Compound & Symmetry & Case & Functional & Remark & Result & expt. \\
\hline
ScNi2Si2 & No. 139 & (103) facet, no spin & DFT (r2SCAN) & - & electron work function 4.43 eV & - \\
Sr2Fe2O5 & No. 69 & - & hybrid DFT (HSE06) & - & computed direct band gap 3.32 eV; ρ 4.97 g/cc; formation energy ΔEcp relative to the most competing phases 26 meV per atom & Sr2Fe2O5 (Ima2): band gap = 2.0 eV (film, optical transmission edge) \\
MnRh3 & No. 221 & - & DFT (r2SCAN) & - & compression modulus 220 GPa & - \\
silver thioarsenate (Ag3AsS4) & No. 31 & gap: HSE06, wavelength: 589, thickness: 500 & r²SCAN+rVV10 with independent particles and HSE06's gap, at long wavelengths & - & static refractive index in the independent-particle approximation 2.67; independent-particle birefringence Δn in the long-wavelength limit 0.042 & - \\
Ti2NbZn & No. 216 & - & DFT (r2SCAN) & - & enthalpy of formation 0.04 eV/atom & - \\
Cs2TiS3 & No. 63 & - & DFT (r2SCAN) & - & computed band-gap energy 1.59 eV & - \\
potassium hexahydroxoplumbate(IV) (K2Pb(OH)6) & No. 148 & - & r²SCAN+rVV10 & - & magnetic moment 0.00 Bohr magnetons per atom & - \\
NbMoC & Fdd2 & (120) surface & DFT (r2SCAN) & - & electron work function 4.36 eV & - \\
In2AlPS3 & No. 8 & (201) facet & r²SCAN+rVV10 & may be polar & surface energy γ 0.58 J/m² & - \\
ordered InAs0.25P0.75 & No. 38 & - & DFT (r2SCAN) & - & magnetic moment 0.00 Bohr magnetons per atom & - \\
L21 Co2MnSn & - & - & DFT (PBEsol) & - & maximum atomic magnetic moment μ_max 3.07 μ_B; magnetization 1.14 T; magnitude of the spin polarisation P at the Fermi energy 84 %; ferromagnetic stabilization energy relative to the lowest competing magnetic order 120 meV per magnetic atom & ordered moment = 4 μB (L2_1, for Mn); Co2MnSn (Fm-3m): saturation magnetisation = 0.993 T (298 K, effective magnetisation, includes small anisotropy contribution; 100 nm film, ferromagnetic resonance) \\
KCuTe & No. 194 & - & DFT (r2SCAN) & - & magnetic moment 0.00 Bohr magnetons per atom & - \\
Ca3VO6 & No. 148 & - & DFT (r2SCAN) & - & enthalpy of formation -2.79 eV/atom & - \\
ZrP2Se6 & No. 84 & - & DFT (r2SCAN) & - & modulus of elasticity in shear 13 GPa; E 33 GPa & - \\
Ba3Sb2O6 & P-1 & - & DFT (r2SCAN) & - & ρ 5.57 g/cc; formation energy ΔEcp relative to the most competing phases -35 meV per atom; cohesive energy per atom 4.97 eV/atom & - \\
CoAl2F9 & No. 164 & - & hybrid DFT (HSE06) & - & V/N 12.4 Å³/atom & - \\